{"formula": "Ti2Pt2GeSi", "sg": "R3m", "case": "+1.6% biaxial strain in the (0001) plane", "xc": "PW91", "directionally averaged hole effective mass (harmonic mean) [m₀]": 0.678}
{"formula": "tungsten vanadium tin sulfide (WVSn₂S₈)", "sg": "C2/m", "case": "+1.5% uniaxial strain along [010]", "xc": "r2SCAN meta-GGA", "V/N [Å³/atom]": 22.4}
{"formula": "hafnium orthosilicate (HfSiO₄)", "sg": "P2₁", "xc": "DFT (PBE)", "V/N [Å³/atom]": 23.1, "experiment": "HfSiO4 (I41/amd): volume = 10.73 Å³/atom (diffraction)"}
{"formula": "alpha-NaAlO2", "sg": "R-3m", "case": "-2.4% biaxial strain in the (0001) plane", "xc": "HSE06@PBE", "calculated energy band gap [eV]": 6.72}
{"formula": "SiGe11", "sg": "P3m1", "xc": "PET-OMAD-S (machine-learned potential)", "shear modulus (VRH average) [GPa]": 43.17, "Young's modulus E in the Hill approximation [GPa]": 106.8, "elastic constant C11 [GPa]": 130.2, "elastic constant C12 [GPa]": 42.16, "elastic constant C13 [GPa]": 30.97, "elastic constant C33 [GPa]": 139.1}
{"formula": "PbTiO2Te", "sg": "I4mm", "xc": "DFT (PBE)", "V/N [Å³/atom]": 18.3}
{"formula": "lead aluminum telluride (PbAl₂Te₄)", "sg": "I422", "xc": "DFT (PBEsol)", "E_form [eV atom⁻¹]": -0.37}
{"formula": "CrSi2-type tantalum digermanide", "xc": "r2SCAN meta-GGA", "near-Fermi-level density of states (DOS, window half-width ≈ 0.2 eV) [states/eV per atom]": 0.354, "energy per atom referenced to the MoSi₂-type structure [meV per atom]": -53.01}
{"formula": "tantalum niobium oxide (TaNbO₅)", "sg": "Pmn2₁", "case": "-1.5% biaxial strain in the (001) plane", "xc": "DFT (PBEsol)", "V/N [Å³/atom]": 13.6}
{"formula": "hafnium titanium tantalum silicide (HfTi₂TaSi₈)", "sg": "Pm", "case": "at 4 GPa", "xc": "PET-MAD-S 1.6 (machine-learned potential)", "V/N [Å³/atom]": 14.3}
{"formula": "γ-Nb₄N₃", "xc": "DFT-LDA", "calculated energy band gap [eV]": 0.00, "experiment": "Nb4N3 (tetragonal, I4/mmm): band gap = 0 eV (a metal, no gap)"}
{"formula": "manganese gallate (MnGa₂O₄)", "sg": "Fd-3m", "xc": "HSEsol", "calculated smallest valence-to-conduction band gap at the same k-point [eV]": 3.047, "highest spin moment of any atom [Bohr magnetons]": 4.504, "experiment": "ordered moment = 3.6 μB (spinel, for Mn, Mn2+ on tetrahedral A sites, neutron diffraction)"}